DFT results

compound, symmetry, case, functional, remark, result, experimental value
GaAlN2, P3m1, -, HSE06@PBE, -, calculated band gap 3.83 eV, -
Mg2Ge (dimagnesium germanide), Fm-3m, at the lattice parameters of Mg2Sn, PBE+D3, -, Poisson's ratio (Hill average) 0.050; longitudinal speed of sound in a polycrystal 4.683 km/s; transverse speed of sound in a polycrystal 3.224 km/s; elastic Debye temperature 355.4 K, "unstrained Mg2Ge (Fm-3m): Debye temperature 492 K (single crystal, from elastic constants)"
Na2LiClBr2, P3m1, -3% equibiaxial strain in (0001), GLLB-SC, -, calculated smallest direct gap 7.804 eV, -
Ge3Si3C, Cm, -2% uniaxial deformation along [001], PET-MAD-S 1.6 (machine-learned potential), -, volume 17.8 Å³/atom, -
ordered LuSi0.5Ge0.5, Pmn21, at the lattice parameters of Ce2SiGe, LDA, -, density of states within about 0.2 eV of the Fermi level 0.457 states/eV per atom, -
CsAuSe, Cmcm, +2.25% equibiaxial strain in (001), MACE-MPA-0 (machine-learned potential), without LO-TO splitting, top optical phonon 223 cm-1, -
Ta2NbSi6, C222, +2.4% biaxial strain in the (001) plane, PBE, -, calculated band gap 0.00 eV, -
delta′-dititanium nitride, -, 7.5 GPa, PBEsol, -, density of states within about 0.2 eV of the Fermi level 0.420 states/eV per atom, -
In2AuGaP4, Pmm2, +2.4% biaxial strain in the (100) plane, PBEsol, -, longest distance from Ga to its first shell of neighbours 2.396 Å; strain normal to the (100) plane -1.931 %, -
InGaNSb, Pmm2, -, r2SCAN, -, density 6.323 g/cm³; mean distance to the nearest neighbour 2.219 Å; lattice constant a 3.306 Å; lattice constant b 4.221 Å; lattice constant c 6.029 Å; mean distance from the N site to its 4 nearest neighbours 2.125 Å, -
alpha-trimagnesium diantimonide, -, "under uniaxial strain of +1.6% in the [0001] direction, other dimensions fixed", LDA (VWN), doubtful: the gap is so narrow that the bands may be crossed or inverted, calculated band gap 0.11 eV, unstrained Mg3Sb2 (P-3m1): band gap 0.82 eV (0 K)
Nb5C2N3, Immm, +1.2% equibiaxial strain in (001), PBE, -, longest distance from N to its first shell of neighbours 2.282 Å; strain normal to the (001) plane -1.012 %, -
ordered CdS0.75Te0.25, P3m1, -3.6% equibiaxial strain in (0001), Stillinger-Weber (force field), -, "energy relative to the unstrained cell 29.37 meV/atom; mean in-plane stress, positive in tension -5.287 GPa", -
ordered Cs0.5Li1.5S, P-3m1, -1% equibiaxial strain in (0001), r2SCAN, -, volume 32.0 Å³/atom, -
Ga, Cmce, -, PBEsol, -, volume 19.4 Å³/atom, volume 19.47 Å³/atom (diffraction)
Ba2YTaF12, C222, -, AM05, doubtful, mean electron mass 7.10 m_e, -
Ga4P2AsSb, Pmm2, -, SevenNet-l3i5 (machine-learned potential), -, energy of formation -0.30 eV/atom, -
Hf2Ta3C5, R-3m, -1% equibiaxial strain in (0001), SevenNet-l3i5 (machine-learned potential), -, volume 11.6 Å³/atom, -
K8LiAlP4, C2/m, -, PBE, doubtful: the gap is so narrow that the bands may be crossed or inverted, calculated smallest direct gap 0.042 eV, -
MnZrO3, R-3, +0.8% uniaxial deformation along [1-100], PBE, -, net moment 0.00 μB/atom, -
InGaAlN3, Cm, +2.4% equibiaxial strain in (010), revPBE, -, mean electron mass 0.14 m_e, -
Rb2SnCl6 (rubidium hexachlorostannate(IV)), P4/mnc, -, MACE-MPA-0 (machine-learned potential), -, highest zone-centre vibration of the computed cell 288.3 cm⁻¹, -
MnBi2Te4, R-3m, +3% uniaxial deformation along [11-20], PBE+D3(BJ), not the ground state, "largest spin moment on one atom 4.255 μB; energy relative to the unstrained cell 4.051 meV/atom; uniaxial stress, positive in tension 1.407 GPa", "unstrained MnBi2Te4 (R-3m): ordered moment 4.04 μB (for Mn, 10 K, neutron powder diffraction)"
VZn3, Pm-3m, "-4.5% biaxial strain in the (001) plane, other dimensions held", WC, -, "density of states within about 0.2 eV of the Fermi level 0.410 states/eV per atom; mean Fermi velocity 4.036 10⁵ m/s; energy relative to the unstrained cell 61.95 meV/atom; mean in-plane stress, positive in tension -18.33 GPa", -
In3GaSb2P2, Cmm2, 4 GPa, r2SCAN, -, volume 27.0 Å³/atom, -
Ag12Sn3Sb, Pmm2, -, PBEsol, -, longest distance from Sb to its first shell of neighbours 3.015 Å, -
ScBi2FeO6, R3, "under uniaxial strain of +2.4% in the [0001] direction, other dimensions fixed", PBEsol+U, -, net moment 0.50 μB/atom, -
B6N5P, Cm, +2.4% equibiaxial strain in (001), GFN1-xTB (tight binding), -, "hole mass (harmonic mean over directions) 0.612 m_e; energy relative to the unstrained cell 17.51 meV/atom; mean in-plane stress, positive in tension 16.22 GPa", -
WC-type vanadium mononitride, -, -, RPBE, doubtful, density of states within about 0.2 eV of the Fermi level 0.147 states/eV per atom, -
Si2GeSn, R3m, -, PBE, -, volume 24.8 Å³/atom, -
InPb4Te5, I4/mmm, -1% uniaxial deformation along [100], r2SCAN, -, lattice constant c 32.52 Å; density 7.735 g/cm³; mean distance to the nearest neighbour 3.220 Å; shortest distance from Pb to its first shell of neighbours 3.232 Å; longest distance from Pb to its first shell of neighbours 3.282 Å; mean transverse strain 0.314 %, -
cubic K3ScF6, Fm-3m, -, PET-OMat-S (machine-learned potential), -, volume 18.8 Å³/atom, -